| Formula | Space group | System | measured | Functional | Remark | Result |
|---|---|---|---|---|---|---|
| A15 Ti$_{3}$Pt | - | - | - | SCAN+rVV10 | - | energy of formation -0.87 eV per atom |
| CsZn₄P₃ | P4/mmm | [001] axis strained uniaxially by +1.2% | - | r²SCAN | - | energy relative to the unstrained cell 0.385 meV/atom; uniaxial stress, positive in tension 0.683 GPa |
| InSc$_{3}$SeTe$_{5}$ | R3m | - | - | rVV10 | - | lowest optical phonon at the zone centre (negative if imaginary) -31.94 cm⁻¹ |
| SrAg3Ga | I4mm | - | - | r²SCAN | - | calculated band gap 0.00 eV |
| MnCo2Ge | Fm-3m | +0.8% uniaxial strain along [111] | unstrained MnCo2Ge (Fm-3m): saturation moment per atom = 1.278 μB (saturation magnetisation) | HSE06 | - | net moment 1.40 μB per atom |
| CaZnO2 | R-3m | - | - | PBEsol | - | energy of formation -2.11 eV per atom |
| BiRhI$_{6}$ | C2 | - | - | HSE06+D3(BJ) | - | lowest optical phonon at the zone centre (negative if imaginary) 21.24 cm⁻¹ |
| half-Heusler TiPtGe | - | uniaxial [001] strain of +2%, laterally clamped | - | SOGGA11 | - | energy relative to the unstrained cell 4.547 meV/atom; uniaxial stress, positive in tension 4.324 GPa |
| TiMo2Si2C5 | P3m1 | - | - | HSE06 | - | volume 11.7 Å³ per atom |
| ZnSnP$_{2}$ | P$\bar{4}$m2 | - | ZnSnP2 (I-42d): thermal conductivity = 4.2 W/(m K) (polycrystal, 300 K, flash thermal diffusivity) | PET-OMat-S (machine-learned potential) | - | mean lattice thermal conductivity at 300 K 42.96 W/(m K); lattice thermal conductivity across the c axis at 300 K 45.25 W/(m K); lattice thermal conductivity along the c axis at 300 K 38.37 W/(m K); mean lattice thermal conductivity at 300 K with a single isotope of each element 50.49 W/(m K) |
| CoGe | P6/mmm | - | - | r²SCAN | without LO-TO splitting | top optical phonon 371 cm⁻¹ |
| LaAlSi | I4$_{1}$md | - | - | LDA | - | volume 21.8 Å³ per atom |